{"formula": "Ba2CoMnO6", "sg": "P4/mmm", "xc": "DFT-PBE", "average volume per atom [Å3/atom]": 12.4}
{"formula": "BiCl6Tl3", "sg": "Fm-3m", "xc": "DFT-r2SCAN", "average volume per atom [Å3/atom]": 36.0}
{"formula": "N2TaV", "sg": "Amm2", "case": "(001) plane strained biaxially by -0.8%", "xc": "DFT-r2SCAN", "average volume per atom [Å3/atom]": 9.7}
{"formula": "GeMoSi", "sg": "Cmmm", "case": "-2.4% strain applied along the [001] axis", "xc": "PET-MAD-S 1.6 (machine-learned potential)", "average volume per atom [Å3/atom]": 13.9}
{"formula": "Mo2SeTe7W2", "sg": "P3m1", "xc": "rev-vdW-DF2", "average volume per atom [Å3/atom]": 25.0}
{"formula": "Cd2GaInO5", "sg": "P63/mmc", "xc": "DFT-PBE", "average volume per atom [Å3/atom]": 14.1}
{"formula": "Nb3Te4", "sg": "P63/m", "case": "-3% uniaxial strain along [1-100]", "xc": "SevenNet-0 (machine-learned potential)", "average volume per atom [Å3/atom]": 26.1, "lab value": "unstrained Nb3Te4 (P63/m): volume 25.69 Å³/atom (diffraction)"}
{"formula": "GaInLu2Se6", "sg": "P-6m2", "xc": "MACE-MPA-0+D3(BJ) (machine-learned potential)", "average volume per atom [Å3/atom]": 26.3}
{"formula": "Mg2GeO4", "sg": "Fd-3m", "case": "-1% biaxial strain in the (110) plane", "xc": "rigid-ion Morse (force field)", "average volume per atom [Å3/atom]": 10.2, "lab value": "unstrained Mg2GeO4 (Fd-3m): volume 10.01 Å³/atom (diffraction)"}
{"formula": "Ba3P2SZn", "sg": "P4/mmm", "case": "P = 1 GPa", "xc": "PBE+D3(BJ)", "average volume per atom [Å3/atom]": 31.8}
{"formula": "GeO6Zr2", "sg": "Immm", "xc": "DFT-r2SCAN", "average volume per atom [Å3/atom]": 10.4}
{"formula": "Al4CuRu", "sg": "I422", "case": "+1% strain applied along the [110] axis", "xc": "optB88-vdW", "average volume per atom [Å3/atom]": 15.9}